I atom loss on electron ionization of gaseous CF3CH2I leaving a rearranged CF3CH2⁺ cation and 2 free electrons, parent molecule: 1,1,1-trifluoro-2-iodoethane by r²SCAN-D4//ωB97X-D3(BJ) => reaction threshold energy from thermochemistry at 0 K 11.19 eV
InMe3 adsorbed on bare RuAl(110), coverage 1.00 per nm², reacted: split into InCH3 (on Al and Ru) and 2 × CH3 (on Al and Ru), 2 In-C bonds opened by rev-vdW-DF2 (remark: the same calculation in r2SCAN+rVV10 missed its lab check; other products may be lower) => adsorption energy of the reacted state relative to the gas-phase molecule (negative if exothermic) -3.24 eV
adsorbate-free Ru (0001) facet, surface Ru atom (bonded to H and 9 Ru; level with the adsorbate-free surface's top heavy atom; one of 2 alike) beside reacted MeSH (split into CH3S (on Ru) and H (on Ru)), adsorbed at an areal density of 0.99/nm² by r²SCAN+rVV10 (remark: other products may be lower) => r(Ru-H) 1.93 angstrom, minimum bond distance r_min(Ru–Ru) 2.57 angstrom, Ru-Ru bond length (max) 2.74 angstrom
AlN(0001) with NH3 on one quarter of the topmost Al atoms and NH2 on all the others, band of the less bonded N-H stretch of hydrogen-bonded NH2 bonded to Al (3 modes per cell), 1.0 nm² supercell by r²SCAN+rVV10 (remark: the slab has an unscreened polarization field) => bond length averaged over the stretching bonds 1.014 angstrom, Cartesian force constant of the bonded pair projected onto the bond axis 40.5 eV/Å², H···N hydrogen-bond length 2.35 angstrom
gas-phase dissociative electron attachment e⁻ + BHMe2 → BHMe + CH3⁻ by PBE0-D3(BJ)//ωB97X-D3(BJ) (remark: not checked against measurements) => reaction threshold energy from thermochemistry at 0 K 4.43 eV
elementary step CH3CH(CH3)NC(CH3)NC(CH3)2O* + * → CH3CH(CH3)NC(CH3)N* + CH3C(CH3)O* on Cu(111) by RPBE//rev-vdW-DF2 (remark: not checked against measurements) => reaction energy E_rxn, non-interacting separate adsorbates -0.33 eV
gaseous CoCl2(OH2), name: aquadichlorocobalt by ωB97M-V without VV10//ωB97X-D3(BJ) => μ 4.51 D
reaction (MeCp)* + O* → cyclo[C(CH2)CHCHCHCH]* + OH* on Rh(111) by rev-vdW-DF2 (remark: not checked against measurements) => reaction energy E_rxn, non-interacting separate adsorbates -0.13 eV
ZnEt2 adsorbed on bare Cu2O(111), non-dissociative adsorption, θ = 0.81 nm⁻² by rev-vdW-DF2//r²SCAN+rVV10 (remark: not checked against measurements; at best metastable, as a reacted form is lower in r2SCAN+rVV10) => adsorption energy (negative if bound) -1.50 eV
InGaZnO4 quenched into the amorphous state at 3 K ps⁻¹, Zn atom (bonded to 4 O; 2.68 Å from the defect) at an O vacancy (charge +2; the missing O was bonded to 3 In and 1 Zn; nearest metals In at 2.2 Å, In at 2.3 Å, In at 2.6 Å, Zn at 2.7 Å and Ga at 3.1 Å) by DFT-r2SCAN (remark: such values missed their lab check; a learned potential made the glass) => ⁶⁷Zn quadrupolar coupling constant C_Q -18.7 MHz, EFG tensor asymmetry 0.88
C-type yttria, yttrium vacancy (V_Y), charge +1, spin 1, on the Y site with 6 O at a mean 2.28 Å, about C1 symmetry, nucleus: Y with 6 O at 2.21 to 2.33 Å, 2.28 Å from the atom with the most spin by PBEsol on HSE06 geometries (remark: the state is in doubt; the isotropic part lacks core polarization) => isotropic part of the ⁸⁹Y hyperfine tensor 2.72 MHz, ⁸⁹Y dipolar hyperfine coupling constant T (A∥ = A_iso + 2T) 0.07 MHz
reaction W(CO)4(OH2)(g) + e⁻ → W(CO)4(g) + H2O⁺(g) + 2e⁻ by r²SCAN-D4//ωB97X-D3(BJ) (remark: not checked against measurements) => reaction threshold energy from thermochemistry at 0 K 13.53 eV
perovskite CaTiO3 with 2 Ta for Ti and 1 Ca vacancy in 8 formula units, lowest arrangement found, stress-free, space group P1 by r²SCAN+rVV10 (remark: not checked against measurements) => O character of the VBM 0.95, normalised weight w_Ti at the conduction band edge 0.92, normalised weight w_O at the conduction band edge 0.05
surface reaction Ni(C2H5)Cl_ads → NiCl_ads + C2H5_ads at the Al/Ni-terminated (110) surface of NiAl by harmonic transition-state theory on RPBE//rev-vdW-DF2 => log10(kf/s⁻¹) at 200 °C 4.6, log10(kf/s⁻¹) at 300 °C 5.9, log10(kf/s⁻¹) at 400 °C 6.8, log₁₀(k_−1/s⁻¹), reverse step, per site with θ = 1 for each reacting adsorbate, T = 300 °C 9.4
TiO2 (structure type α-PbO2) with Ge-for-Ti substitution at a level of 1 Ge per 8 f.u., vanishing stress tensor by HSE06 on r²SCAN+rVV10 geometries (remark: the same calculation in r2SCAN+rVV10 missed its lab check; these methods wrongly put other TiO2 phases below rutile; the α-PbO2-type cell's phonons weren't tested) => energy relative to rutile -5.0 meV per formula unit
gas-phase dissociative ionization e⁻ + CH2SiMe3 → CH3Si(CH2)CH3⁺ + CH3 + 2 e⁻, parent molecule: trimethylsilylmethyl radical by B2GP-PLYP-D3(BJ)//ωB97X-D3(BJ) (remark: not checked against measurements) => reaction threshold energy from thermochemistry at 0 K 9.88 eV
monoclinic hafnia, substitutional molybdenum impurity at the hafnium site (Mo_Hf), ground-state structure at each charge state q by DFT-HSE06 (remark: the supercell may bias an open shell's anisotropy; not checked against measurements) => strain derivative of the formation energy in charge state 0 under tensile biaxial strain in the (001) plane 44 meV/%, dE_f/dε (uniaxial stress ∥ [100], tensile ε > 0, q = 0) 10 meV/%
the gas-phase reaction BCl3 + HF → BFCl2 + HCl by r²SCAN-D4//PBE0-D3(BJ) => reaction enthalpy ΔHr at T = 298 K -61.6 kJ/mol
wurtzite-type AlN with boron on 25% of the cation sites, segregated to every second (0001) plane, no applied stress, Al36B12N48 supercell, polarization reversed uniformly by way of the layered hexagonal phase by DFT-PBEsol (remark: the same calculation in r2SCAN+rVV10 missed its lab check; real films switch at far lower fields) => Ec,int from the path's maximum slope, forward direction 66.6 MV/cm, intrinsic coercive field for backward switching, from the steepest slope of the energy path 62.6 MV/cm
gas-phase reaction W(CO)3 → W(CO)2 + CO by r²SCAN-D4//PBE0-D3(BJ) (remark: this method missed its lab check) => bond strength as the dissociation enthalpy at T = 298 K 290.9 kJ/mol
boron substituted for silicon at the (011) twin boundary in MnP-structured NiSi, on a Si site at a distance of 0.9 Å from the grain boundary plane, 1 solute atom per 0.66 nm² of boundary by DFT-r2SCAN (remark: not checked against measurements) => E_seg relative to a substitutional site in bulk NiSi (negative if bound) 0.02 eV
NiPd2Te2 in Ibam, axes c < a < b by DFT-r2SCAN => a-axis length 6.362 angstrom, b 11.438 angstrom, c-axis lattice parameter 5.133 angstrom [measured: a = 6.311, b = 11.247, c = 5.167 Å (powder X-ray diffraction, on the paper's own axes)]
gaseous SiCpF, name: (cyclopentadienyl)fluorosilicon by CCSD(T)//ωB97X-D3(BJ) (remark: not checked against measurements) => VIE 9.14 eV, IP_ad 8.34 eV
AlH(CH3)2F* + RhF5* → Al(CH3)2F* + RhHF5* step on the (110) surface of RhAl with mixed Al/Rh termination by rev-vdW-DF2 (remark: this method puts whole depositions too far uphill; a pose with a barely broken bond is lower; the surface itself rearranges) => reaction energy E_rxn, non-interacting separate adsorbates 1.30 eV
gas-phase reaction Mg(thd)2 + NH3 → Mg(NH2)(thd) + Hthd, thd: 2,2,6,6-tetramethyl-3,5-heptanedionato by PBE0-D3(BJ) (remark: not checked against measurements) => reaction enthalpy ΔHr at T = 298 K 192.9 kJ/mol, entropy change of the reaction at 298 K and 1 bar 62 J/(mol K)
the gas-phase reaction As(nPr)Cl2 → AsCl2 + nPr by a collision-limit estimate on CCSD(T)//PBE0-D3(BJ) (remark: not checked against measurements) => upper-bound log10 k(p→∞) at 200 °C, with k in s⁻¹ -8.6, upper-bound log10 k(p→∞) at 300 °C, with k in s⁻¹ -3.6, upper-bound log10 k(p→∞) at 400 °C, with k in s⁻¹ -0.1
gaseous GaMe(OH2), name: aqua(methyl)gallium by ωB97X-D3(BJ) => vibrational zero-point energy 1.582 eV, lowest harmonic vibrational frequency 122 cm^-1, highest harmonic vibrational frequency 3939 cm^-1
amorphous SiBCN with 8% H (modelled as Si28B24N54C8H10), one H2 molecule, at one cell's lowest site, centred 2.31 Å from the nearest atom of the undisturbed glass, closest contact H to H 2.31 Å by rev-vdW-DF2 on r²SCAN+rVV10 geometries (remark: not checked against measurements; the glass is a bond-switching model; for the intact gas, which may also react with the glass) => ΔE_sol (free gas → dissolved state, negative if exothermic) -0.17 eV
magnesium oxide (MgO) in Fm-3m, #225, substitutional phosphorus impurity at the magnesium site (P_Mg), [defect] = 1×10²⁰ cm⁻³, q = +3, ignoring scattering from mobile carriers by HSE06 (partly with r²SCAN force constants) + T-matrix and Boltzmann transport (remark: the same calculation in r2SCAN missed its lab check on dopants that give free carriers; the defect's scattering is probably a little low) => mean phonon-defect scattering rate τ⁻¹ at a frequency of 2 THz 0.95 ns⁻¹, mean phonon-defect scattering rate τ⁻¹ at a frequency of 3 THz 4.1 ns⁻¹, mean phonon-defect scattering rate τ⁻¹ at a frequency of 4 THz 13 ns⁻¹, mean phonon-defect scattering rate τ⁻¹ at a frequency of 6 THz 140 ns⁻¹, mean phonon-defect scattering rate τ⁻¹ at a frequency of 8 THz 130 ns⁻¹, mean phonon-defect scattering rate τ⁻¹ at a frequency of 12 THz 200 ns⁻¹
amorphous SiO2 with one added Bi atom, charge -1, Fermi level at the gap centre, ⟨lowest-energy site⟩ averaged over the simulation cells by DFT-r2SCAN (remark: not checked against measurements; a learned potential made the glass) => E_sol vs. bulk Bi 4.56 eV, solution energy relative to a free Bi atom 2.28 eV
the reaction CCHCHCCHC* → CCHCHC* + CHC* on Si-terminated C54-TiSi2(111) by harmonic transition-state theory on r²SCAN+rVV10//rev-vdW-DF2 (remark: the same calculation in rev-vdW-DF2 missed its lab check on barriers; the surface itself rearranges) => log10(kf/s⁻¹) at 200 °C -8.2, log10(kf/s⁻¹) at 300 °C -4.4, log10(kf/s⁻¹) at 400 °C -1.7, log₁₀(k_−1/s⁻¹), reverse step, per site with θ = 1 for each reacting adsorbate, T = 300 °C 2.1
Σ5 (310)[001] symmetric tilt grain boundary in L1_2-type Al3Sc doped with interstitial nitrogen, solute concentration per unit boundary area: 0.95 nm⁻² by DFT-PBEsol (remark: not checked against measurements) => minimum E_seg with respect to an equivalent bulk Al3Sc site (negative if bound) -1.01 eV